Simulation summary

When CoRuSi₂ (space group P2₁) (-1% (001) biaxial strain) is calculated with DFT-PBEsol, the net magnetic moment is 0.13 μB per atom.
We ran EAM (force field) on Ag₂AlCo (space group P4/mmm) (remark: without LO-TO splitting) and found that its highest zone-center phonon frequency is 288 cm⁻¹.
When BrGaS (space group Pmmn) (same cell size and shape as CrSBr) is calculated with DFT-PBE, the hole mass (harmonic mean over directions) is 0.708 m_e.
We ran HSE06@PBE on Hf3Si3N8 (space group P-6) and found that its calculated smallest direct gap is 3.423 eV.
We ran SevenNet-0+D3(BJ) (machine-learned potential) on O₈Si₃Sn (space group P3) and found that its volume is 17.5 Å³ per atom.
When GeIrNi₃Si₃ (space group Pm) (under biaxial strain of +1.5% in the (001) plane, other dimensions fixed) is calculated with PET-MAD-S 1.6 (machine-learned potential), the energy relative to the unstrained cell is 6.842 meV/atom and the mean in-plane stress, positive in tension is 5.453 GPa.
When Cd₂HgMgTe₄ (space group Cm) (-1.2% uniaxial strain parallel to [001]) is calculated with MACE-MPA-0 (machine-learned potential), the volume is 36.2 Å³ per atom.
When TiSi2O6 (space group C222) is calculated with PET-OMat-S (machine-learned potential), the volume is 16.0 Å³ per atom.
We ran DFT-PBE on alpha-gallium(III) phosphate (space group P3₁21) (+0.75% (0001) biaxial strain) and found that its energy relative to the unstrained cell is 0.115 meV/atom and its mean in-plane stress, positive in tension is 0.503 GPa.
Experiment gives BN (F-43m) a volume of 5.91 Å³/atom (diffraction). When boron nitride (BN) (space group P-6m2) is calculated with rev-vdW-DF2, the volume is 8.8 Å³ per atom.
We ran MACE-MPA-0 (machine-learned potential) on AlN₄ScY₂ (space group P4mm) (remark: without LO-TO splitting) and found that its highest zone-center phonon frequency is 735 cm⁻¹.
We ran DFT-PBE on Hf₂N₄Zr (space group Pm) and found that its volume is 16.2 Å³ per atom.